Calculated properties

HSE12s+SOC run on AlGaCuAu (Cmme), in the IrCuGaAl lattice finished: density of states within about 0.2 eV of the Fermi energy = 0.287 states/eV per atom
r2SCAN run on Sn2Mn2InLi (Imma) finished: density = 6.034 g/cm^3, mean nearest-neighbour distance = 2.827 angstrom, lattice constant a = 6.198 angstrom, c-axis length = 13.38 angstrom, average distance from In to its 9 nearest neighbors = 3.042 angstrom, average distance from Li to its 9 nearest neighbors = 3.050 angstrom
r2SCAN+D4 run on Cd2MgSe3 (Cc) finished: mean high-frequency relative permittivity = 5.539, polarization-averaged long-wavelength refractive index = 2.354
PBEsol run on Mg2Hg3Se5 (R3m) (remark: without LO-TO splitting) finished: highest Γ-point phonon frequency = 295 cm⁻¹
PBEsol run on MoZrSi6 (P4/mmm), in the ZrMoAl6 lattice finished: density of states within about 0.2 eV of the Fermi energy = 0.686 states/eV per atom, near-E_F spin polarization = -5.16 %, maximum local spin moment = 0.356 μ_B
LDA run on Al2InScN4 (C2/m) finished: electron effective mass m* = 0.57 mₑ
vdW-DF-cx run on Al4P2AsSb (Amm2), +1.5% equibiaxial strain in (001), other strain components zero finished: calculated band gap = 0.60 eV
r2SCAN run on L21 GaIr2Mn finished: enthalpy of formation = -0.50 eV per atom
rVV10 run on Si2Se3S (P21) finished: volume per atom = 26.0 A^3/atom
r2SCAN run on InZn2Ca (Fm-3m) finished: density = 5.854 g/cm^3, mean nearest-neighbour distance = 2.974 angstrom, lattice constant a = 6.869 angstrom, mean distance d_avg of the 8 nearest atoms from the Zn site = 2.974 angstrom
PET-OMAD-S (machine-learned potential) run on MoW4Nb (C2/m) finished: volume per atom = 15.9 A^3/atom
PBEsol run on GeSi5 (P3m1), at 0.5 GPa (remark: without LO-TO splitting) finished: highest Γ-point phonon frequency = 501 cm⁻¹
LDA run on red ZnP2, -1.5% uniaxial deformation along [001] finished: calculated E_g^dir = 1.331 eV; vs measured: unstrained ZnP2 (P41212): smallest direct gap 2.46 eV (optical spectra)
AM05 run on Pt4Si3Ge (Pm) finished: density of states within about 0.4 eV of the Fermi energy = 0.256 states/eV per atom
SevenNet-l3i5 (machine-learned potential) run on CuNO3 (R-3c) finished: volume per atom = 10.5 A^3/atom
HSE06 run on BeS (P42/mnm) finished: volume per atom = 15.0 A^3/atom
PET-OMAD-S+D3(BJ) (machine-learned potential) run on Zn3Hg2MgTe6 (P3m1) finished: min. optical phonon freq. at Γ (imag. as negative) = 12.59 cm⁻¹
r2SCAN run on Fe3VSe4 (P-43m) (remark: doubtful) finished: VRH shear modulus G = 17.08 GPa, VRH Young's modulus = 43.73 GPa, second-order elastic constant C11 = 62.81 GPa, second-order elastic constant C12 = 18.24 GPa, second-order elastic constant C44 = 14.29 GPa, maximum local spin moment = 3.262 μ_B
PBEsol run on TaTlK2Se4 (I-42m) finished: second-order elastic constant C11 = 36.28 GPa, second-order elastic constant C12 = 6.69 GPa, second-order elastic constant C13 = 6.85 GPa, second-order elastic constant C33 = 56.66 GPa, second-order elastic constant C44 = -0.80 GPa
rVV10 run on W4Se5Te3 (P3m1) finished: volume per atom = 23.2 A^3/atom
PET-OMat-S (machine-learned potential) run on MgSb2C2 (P-3m1) finished: VRH shear modulus G = 20.23 GPa, VRH Young's modulus = 49.89 GPa, second-order elastic constant C11 = 202.5 GPa, second-order elastic constant C12 = 52.57 GPa, second-order elastic constant C13 = -0.74 GPa, second-order elastic constant C33 = 5.69 GPa
PBEsol run on VIrRh (P63/mmc) finished: enthalpy of formation = -0.40 eV per atom
PET-MAD-S 1.6+D3(BJ) (machine-learned potential) run on TaMg2N3 (C2/m) finished: volume per atom = 10.3 A^3/atom
PBEsol run on tetragonal Pt2Si, +1% uniaxial deformation along [001] finished: basal-plane resistivity scaling figure of merit (ρ_0λ) = 16.82 10⁻¹⁶ Ω m², ρ_0 × λ (∥ c) = 6.280 10⁻¹⁶ Ω m², elastic strain energy = 0.907 meV per atom, uniaxial normal stress (compression negative) = 1.835 GPa
SCAN run on RhCo3 (Pm-3m), in the Ir3Rh lattice finished: density of states within about 0.2 eV of the Fermi energy = 0.907 states/eV per atom, Fermi velocity averaged over the Fermi surface = 3.776 10⁵ m/s, near-E_F spin polarization = -65.26 %, maximum local spin moment = 2.137 μ_B
r2SCAN+SOC run on CuPdPtHf (I-4m2), +1.6% equibiaxial strain in (001) finished: density of states within about 0.2 eV of the Fermi energy = 0.361 states/eV per atom, Fermi velocity averaged over the Fermi surface = 5.650 10⁵ m/s, average of the two in-plane principal stresses (tension taken as positive) = 3.521 GPa
PBEsol run on InNaF2Cl2 (P4/mmm) finished: min. optical phonon freq. at Γ (imag. as negative) = -61.34 cm⁻¹, mean high-frequency relative permittivity = 2.590, strong-absorption onset (α = 10 μm⁻¹) = 4.437 eV, optical reflectivity at a wavelength of 589 nm = 6.833 %, n(589 nm) = 1.708, optical extinction coefficient at a wavelength of 589 nm = 0.000
vdW-DF2 run on CdK2Br2Cl2 (C2/m) finished: electron effective mass m* = 0.39 mₑ
PBEsol run on MgCaSbH (P4/nmm), in the CaMgBiH lattice finished: calculated E_g^dir = 1.107 eV
DD-r2SCANH run on AlAuHf (F-43m), -0.5% equibiaxial strain in (001) finished: calculated band gap = 0.97 eV
HSE06 run on BaAs3 (C2/m), -0.8% equibiaxial strain in (001) finished: volume per atom = 27.6 A^3/atom
TASK run on HfZnN2 (I41/amd) finished: calculated E_g^dir = 2.636 eV